DFT results

Within r2SCAN+D3(BJ), V$_{6}$Te$_{3}$Se (#38) is found to have a Se–neighbour distance averaged over the 5 closest atoms of 2.555 Å. A 2D sheet of NaOsOCl$_{4}$ (#12) (2 layers) was studied in HSE06+D3(BJ) (remark: doubtful), where its net spin moment equals 0.20 μ_B/atom. La$_{2}$FeAlO$_{6}$ (#148) was studied in BEEF-vdW (remark: not the ground state), where its max. atomic spin moment m$_{s}$ equals 3.973 μ_B. the (110) ScHfCoZn surface (#99) (4.5 Å film) was studied in r2SCAN+rVV10 (remark: doubtful: it includes the strain energy of another functional's geometry), where its surface energy γ equals 1.89 J/m2. Experimentally, MnAl (τ, P4/mmm) has an ordered moment of 1.94 μB (for Mn). L10 MnAl was studied in DFT-r2SCAN, where its average DOS within approximately ±0.4 eV of the Fermi level equals 0.522 states/eV per atom, its spin polarization near the Fermi level equals -40.74 % and its max. atomic spin moment m$_{s}$ equals 2.850 μ_B. Within DFT (LDA), YNi$_{2}$CuGa$_{4}$ (#166) is found to have an average DOS within approximately ±0.2 eV of the Fermi level of 0.440 states/eV per atom. Within SevenNet-l3i5 (machine-learned potential), a neutral Br-site vacancy in argyrodite Li$_{6}$PO$_{5}$Br (52-atom cell, from the pure elements) is found to have a defect formation energy of 3.40 eV. SrPtCuAl5(010) (Imm2, no. 44) (14.6-Å-thick slab) was studied in DFT-HSE06, where its computed band gap equals 0.00 eV. Within DFT-r2SCAN, a neutral Br-site vacancy (next to 1 Ca and 2 Pb) in a sheet of Ca$_{2}$PbBr$_{6}$ (27-atom cell) is found to have a net μ$_{spin}$ per cell of 1 μ_B and a max. atomic spin moment m$_{s}$ of 0.185 μ_B. Within v2-sregTM, a N atom occupying a Se lattice site (site 1 of 4) in W$_{2}$CrSe$_{4}$Te$_{2}$ (#156) (1 in 16) is found to have a net μ$_{spin}$ per cell of 8.93 μ_B and a max. atomic spin moment m$_{s}$ of 2.585 μ_B. Ba$_{3}$Hf$_{2}$ZrO$_{9}$ (#164) was studied in sX-LDA, where its computed widest gap in the density of states around E$_{F}$ equals 4.665 eV and its computed E$_{LUMO}$ − E$_{HOMO}$ equals 4.665 eV. Within TM, the (10$\bar{1}$0) MgLaAg$_{2}$ surface (#194) (4.2 Å film) is found to have a work function Φ of 3.12 eV. Within DFT-PBEsol, AgAu$_{3}$In$_{8}$ (#89) (remark: doubtful: the k-mesh, or the interpolation on it, may be too coarse) is found to have a length of lattice vector a of 6.752 Å and a unit cell dimension c of 5.705 Å. Within optB88-vdW, Hf$_{3}$Sb (#1) is found to have an average DOS within approximately ±0.4 eV of the Fermi level of 0.654 states/eV per atom. Within r2SCAN+rVV10, a neutral S vacancy in BaHfS3 (R-3c) (30-atom cell) (remark: doubtful) is found to have a net μ$_{spin}$ per cell of 0.437 μ_B and a max. atomic spin moment m$_{s}$ of 0.031 μ_B. Within DFT-r2SCAN, an Al atom occupying a Ga lattice site (site 2 of 4) in Ga$_{8}$PAs$_{7}$ (#146) (1 in 16) is found to have a ΔE$_{sub}$ of -0.31 eV. When Pt2Al (Pmma) is measured, the formation enthalpy is -264 kJ/mol (quoted from the de Boer 1988 and Pretorius 1991 compilations). Within DFT (LDA), Pt$_{2}$Al (#62) (remark: doubtful: it includes the strain energy of another functional's geometry) is found to have a formation energy per atom of -0.88 eV atom⁻¹. Within r2SCAN+D3(BJ)-ATM, CsNaCd$_{2}$Sb$_{2}$ (#164) is found to have a formation energy per atom of -0.48 eV atom⁻¹. The (100) surface of In3AlSb4 (C2/m) (7.0 Å film) was studied in DFT-HSE06, where its computed band gap equals 0.00 eV. HfZr$_{2}$Ag (#123) was studied in DFT-PBEsol, where its computed band gap equals 0.00 eV. Within DFT-HSE06, the (100) Au$_{8}$In surface (#12) (12.9 Å film) (remark: doubtful: it includes the strain energy of another functional's geometry) is found to have a surface energy γ of 0.92 J/m2. Within DFT-r2SCAN, the (001) surface of OsAl2 (I4/mmm) (4.1 Å film) (remark: doubtful) is found to have a work function Φ of 3.50 eV. Within r2SCAN+rVV10, Mg$_{3}$YNi$_{8}$ (#160) is found to have an average DOS within approximately ±0.4 eV of the Fermi level of 0.867 states/eV per atom. the (0001) MgPd$_{3}$Au$_{3}$ surface (#176) (9.3 Å film) was studied in DFT-r2SCAN (remark: doubtful), where its work function Φ equals 4.96 eV. the (010) CsZnAs surface (#12) (4.2 Å film) was studied in DFT-r2SCAN, where its surface energy γ equals 0.52 J/m2. the (001) MoSn$_{2}$O$_{6}$ surface (#136) (9.7 Å film) was studied in DFT-r2SCAN, where its electron affinity χ equals 4.37 eV. A neutral Ag-on-Au antisite (next to 6 Ba and 1 Pd) in Ba6PdAu2Ag (R3) (30-atom cell) was studied in DFT-PBEsol, where its average DOS within approximately ±0.4 eV of the Fermi level equals 0.738 states/eV per atom. Within DFT-PBEsol, the (100) MgCd$_{2}$Hg$_{2}$Te$_{5}$ surface (#44) (9.2 Å film) is found to have an electron affinity χ of 4.07 eV. A 2D sheet of Ge$_{2}$Te$_{3}$ (#166) (2 layers) was studied in DFT-r2SCAN, where its work function Φ equals 4.96 eV. Within rev-vdW-DF2, MnPt$_{2}$O$_{6}$ (#162) is found to have a bulk modulus of 75 GPa. ZrCuSi$_{2}$ (#129) was studied in DFT-PBEsol, where its length of lattice vector a equals 3.680 Å, its unit cell dimension c equals 8.948 Å, its volumetric mass density equals 5.781 g/cm³, its mean distance to the closest neighbouring atom equals 2.533 Å and its min. internuclear distance equals 2.399 Å. Neutral Ga on the Co site in BaCoGa$_{4}$ (#51) (24-atom cell) was studied in optPBE-vdW, where its average DOS within approximately ±0.4 eV of the Fermi level equals 0.388 states/eV per atom.